Simulation summary

In2GaAlO6 (space group R3); HSE06@PBE; computed band gap 3.5 eV
GaIn₅N₆ (space group Pmm2), (001) in-plane biaxial strain of +4.5%, no out-of-plane cell relaxation; DFT (PBEsol); computed band gap 0.0 eV
CsAuSe (space group Cmcm), +1.5% biaxial strain in the (001) plane; PBE0@PBE; computed band gap 3.2 eV
S₃SeW₂, sheet, lattice parameters set to Re₂S₃Se values; DFT (PBEsol); computed band gap 1.7 eV
Na₂NbO₆Ta (space group Pmm2); HSE06@PBE; computed band gap 3.8 eV
SnSi2O6 (space group C2), +1.5% biaxial strain in the (001) plane; GW (G₀W₀@PBE); computed band gap 6.1 eV
CuTe (cupric telluride), sheet; DFT (PBEsol); computed band gap 0.0 eV
Ge₅Si₃Sn₂ (space group R3m), -4.5% [11̄00] uniaxial strain; DFT (PBE); computed band gap 0.0 eV
alpha-gallium(III) arsenate, -0.8% [112̄0] uniaxial strain; HSE06@PBE; computed band gap 5.1 eV
Au2BrI (space group Amm2), -2% biaxial strain in the (010) plane; PBE+D3(BJ); computed band gap 0.0 eV
InAl2P2As (space group I-4m2); HSE06@PBE; computed band gap 2.2 eV
MoS₂ (molybdenum(IV) sulfide), sheet; DFT (PBEsol); computed band gap 1.8 eV
CGe₃Si₄ (space group P4̄3m), under biaxial strain of +1% in the (111) plane; LDA+SOC; computed band gap 0.0 eV
BInNP (space group P3m1), at 5 GPa; DFT (PBEsol); computed band gap 0.0 eV
CdTe₂Zn (space group P4̄m2), under biaxial strain of -3% in the (001) plane; HSE06@PBE; computed band gap 1.5 eV
Fe6PtNi (space group P4/mmm); vdW-DF-cx; computed band gap 0.0 eV
Al₆GaInN₈ (space group Pm); HSE06@PBE; computed band gap 3.8 eV
mu-Nb6Co7 (space group R-3m), +3% biaxial strain in the (0001) plane; DFT-LDA; computed band gap 0.0 eV
InGaSb2 (space group Cm), Cm order with 39% unlike pairs; DFT-LDA; computed band gap 0.0 eV; vs lab value: Ga0.5In0.5Sb (alloy, F-43m): band gap = 0.34 eV
vacancy-ordered double perovskite cesium hexachlorotellurate(IV); GW (G₀W₀@PBE); computed band gap 4.2 eV; vs lab value: optical gap = 3.15 eV (powder, 300 K, UV-vis absorption)
O₈Si₃Zr (space group P4̄m2); PBE0@PBE; computed band gap 7.1 eV
O₆Sr₂TiZr (space group I4/m); PBE0; computed band gap 4.8 eV
Hg₃Pb₃STe₅ (space group Pmmm); SCAN; computed band gap 0.0 eV
zinc-blende CdTe (space group F-43m); HSE06@PBE; computed band gap 1.3 eV; vs lab value: band gap = 1.44 eV
AlBSb₂ (space group P3m1); HSE03; computed band gap 0.0 eV
GaN₂Y (space group P3m1); HSE06 hybrid DFT; computed band gap 2.0 eV
Sb6C5O5 (space group Cm); HSEsol; computed band gap 0.6 eV
antifluorite dipotassium selenide, lattice parameters set to K₂S values; GW (G₀W₀@PBE); computed band gap 4.0 eV
GaInNSb (space group R3m), (101̄0) in-plane biaxial strain of +2.4%, no out-of-plane cell relaxation; DFT (PBE); computed band gap 0.0 eV
CsCl-type thallous bromide (space group Pm3̄m), lattice parameters set to TlCl values; r2SCAN meta-GGA; computed band gap 1.9 eV; vs lab value: unstrained TlBr (CsCl type, Pm-3m): band gap = 2.68 eV
tetragonal zirconium oxide; GW (G₀W₀@PBE); computed band gap 5.5 eV; vs lab value: band gap = 5.78 eV (tetragonal, direct)
CuHgSTe (space group P4̄m2); DFT (PBE); computed band gap 0.0 eV